DFT results

vdW-DF2 gives TiPdNi4 (F-43m, no. 216) a volume of 13.2 Å3/atom.

MACE-MPA-0 (machine-learned potential) predicts that CuAlO2 (copper(I) aluminate) (C2, no. 5) (remark: doubtful) has a volume of 11.3 Å3/atom. In the lab, CuAlO2 (R-3m) shows a volume of 10.04 Å³/atom (diffraction).

DFT-LDA predicts that FePd7 (Fm-3m, no. 225) has a volume of 13.9 Å3/atom.

HSE06 hybrid DFT gives MgZn5S4Se2 (P3m1, no. 156) (under an applied pressure of 3 GPa) a volume of 20.6 Å3/atom.

r2SCAN meta-GGA predicts that C11b niobium disilicide has a volume of 14.6 Å3/atom. Measurements on NbSi2 (P6222) find a volume of 14.60 Å³/atom (diffraction).

SOGGA11 predicts that BaAgGa6 (P4/mmm, no. 123) has a volume of 22.3 Å3/atom.

EAM (force field) predicts that epsilon-cobalt metal (P4132, no. 213) has a volume of 11.5 Å3/atom. In experiments on Co (Fm-3m), the volume is 11.17 Å³/atom (diffraction).

r2SCAN meta-GGA predicts that Ge7Si (Cm) (+2.25% uniaxial strain along [100]) has a volume of 22.8 Å3/atom.

HSE06 hybrid DFT gives rock-salt indium monophosphide a volume of 20.5 Å3/atom. Experimentally, InP (F-43m) has a volume of 25.03 Å³/atom (diffraction).

TM predicts that CsSnPBr6 (P312, no. 149) has a volume of 39.5 Å3/atom.

PET-MAD-S 1.6 (machine-learned potential) gives Mg5BeNiO8 (Immm, no. 71) a volume of 9.2 Å3/atom.

PET-OMat-S (machine-learned potential) gives Co2B (dicobalt boride) (I4/mcm, no. 140) a volume of 8.7 Å3/atom. As measured, it has a volume of 8.85 Å³/atom (diffraction).

DFT-LDA predicts that CaBi2HfO6 (P-6m2) has a volume of 15.0 Å3/atom.

HSE06+D3 gives Li4H16Sb3PC4O12 (P1, no. 1) a volume of 11.1 Å3/atom.

r2SCAN meta-GGA gives La4Sc2O (I4/mmm, no. 139) a volume of 31.0 Å3/atom.

r2SCAN meta-GGA gives Ag2SbAlTe4 (C2, no. 5) a volume of 33.9 Å3/atom.

r2SCAN meta-GGA predicts that Na6CdSn2 (C2/m) has a volume of 28.9 Å3/atom.

DFT (PBEsol) gives Cd7S3Te4 (R3m) a volume of 30.0 Å3/atom.

DFT (PBEsol) gives ZnTe (zinc telluride) (P63/mmc, no. 194) (initial space group Cmcm) a volume of 27.9 Å3/atom. As measured, ZnTe (F-43m) has a volume of 28.08 Å³/atom (diffraction).

SevenNet-0 (machine-learned potential) predicts that Ba2RhPdSn4 (Amm2, no. 38) (under biaxial strain of +3% in the (100) plane) has a volume of 28.4 Å3/atom.

r2SCAN meta-GGA predicts that RbCuWO4 (I-4) has a volume of 18.7 Å3/atom.

SOGGA predicts that Hg2Cd3S4Te (R3m, no. 160) has a volume of 26.4 Å3/atom.

r2SCAN meta-GGA predicts that NaLaO2 (sodium lanthanum oxide) (I41/amd, no. 141) has a volume of 16.4 Å3/atom.

SevenNet-0 (machine-learned potential) predicts that PuPt2 (Fd-3m) has a volume of 18.7 Å3/atom. Experimentally, it has a volume of 18.53 Å³/atom (diffraction).

MACE-MPA-0 (machine-learned potential) gives RuPd3Ge2Si2 (P4mm, no. 99) (under biaxial strain of +1.5% in the (001) plane) a volume of 15.0 Å3/atom.

DFT (PBEsol) gives Sc2W (I4/mmm, no. 139) a volume of 20.4 Å3/atom.

PET-OMAD-S (machine-learned potential) predicts that Mo4Ru6CoNi (Cm) (-1.5% uniaxial strain along [001]) has a volume of 13.5 Å3/atom.

PET-OMat-S (machine-learned potential) gives Fe2Co5Ni (I4/mmm, no. 139) (uniaxial strain ε = -2% along [001]) a volume of 11.0 Å3/atom.

r2SCAN+rVV10 gives Cu2CrSe4 (I-42m, no. 121) (uniaxial strain ε = +1% along [001]) a volume of 22.0 Å3/atom.

DFT (PBEsol) gives KTaO3 (Pm-3m) (started as P4mm) a volume of 12.7 Å3/atom. Measurements on it find a volume of 12.69 Å³/atom (298 K, diffraction).

r2SCAN meta-GGA predicts that AgSbF4 (P4/mmm, no. 123) has a volume of 14.5 Å3/atom.

r2SCAN meta-GGA gives Hg2Mg2S3Te (Cm, no. 8) a volume of 26.7 Å3/atom.